Calculated properties

A N interstitial in Sb₂SiTe₄ (space group R3̄m, #166) was studied in r2SCAN+rVV10, against HSE06's band edges, where its energy separation between the deepest defect level and the nearest band edge equals 0.17 eV.
Within G0W0 from r2SCAN (with r2SCAN's spin-orbit coupling added), Ba₂GeSe₄ (space group P2₁/m, #11) is found to have a theoretical lowest direct energy gap at the G0W0 level including spin–orbit interaction of 2.89 eV and a smallest vertical gap minus band gap by single-shot GW including spin-orbit effects of 0.00 eV.
Zr₅TiN₆ (space group P6₃/mcm, #193) was studied in r2SCAN, where its incompressibility equals 262 GPa.
Within r2SCAN, Sc₃VO₆ (space group Ia3̄, #206) (remark: the magnetic order is undecided) is found to have a maximum atomic magnetic moment μ_max of 1.53 μB, a saturation magnetization of 0.00 T and a lowest energy among non-FM spin configurations, referenced to FM of 0.0 meV per magnetic atom.
Within r2SCAN, Heusler Ni₂ZrAl is found to have an incompressibility of 164 GPa.
Within r2SCAN, GeSb₁₂O₂₀ (space group I23, #197) is found to have a crystal density of 6.22 g cm⁻³, an E_hull (compound itself excluded from the hull) of 64 meV/atom and a cohesive energy of 4.14 eV per atom.
Within r2SCAN, NaSmTe₂ (space group R3̄m, #166) is found to have a crystal density of 5.43 g cm⁻³ and an E_hull (compound itself excluded from the hull) of -104 meV/atom.
yttrium molybdate (space group C2/c, #15) was studied in r2SCAN+U, where its crystal density equals 4.80 g cm⁻³ and its E_hull (compound itself excluded from the hull) equals -17 meV/atom. Experiment gives Y2Mo3O12 (tetragonal, P-421m) a density of 4.79 g/cm³.
Within vdW-DF-cx, BiScTe₃ (space group R3m, #160) is found to have a V/N of 31.3 Å3/atom.
Within r2SCAN+rVV10, YNbB₄ (space group P6/mmm, #191) is found to have a modulus of elasticity in shear of 224 GPa and a modulus of elasticity of 506 GPa.
Within r2SCAN, Co₇Ni₃ (space group Amm2, #38) is found to have an incompressibility of 225 GPa.
Within r2SCAN, hexagonal La2O3 (space group P-3m1) is found to have a V/N of 16.4 Å3/atom. When La2O3 (Ia-3) is measured, the volume is 18.62 Å³/atom (diffraction).
GeSiO₄ (space group P3₁21, #152) was studied in HSE06, where its theoretical smallest valence-to-conduction band separation at the same k-point equals 6.61 eV and its theoretical band gap including spin-orbit coupling equals 6.51 eV.
Within RPBE, the (10-11) surface of HoMn6Sn4Ge2 (space group P6/mmm) is found to have a work function φ of 4.25 eV.
Fe₂Al₃Si (space group P4mm, #99) was studied in r2SCAN (remark: the magnetic order is undecided), where its maximum atomic magnetic moment μ_max equals 1.00 μB, its saturation magnetization equals 0.16 T, its magnitude of the spin polarisation of the Fermi-level density of states equals 100 % and its lowest energy among non-FM spin configurations, referenced to FM equals 0.0 meV per magnetic atom.
Within r2SCAN+U, Mn₂Fe(PO₄)₃ (space group Pm, #6) is found to have an incompressibility of 56 GPa.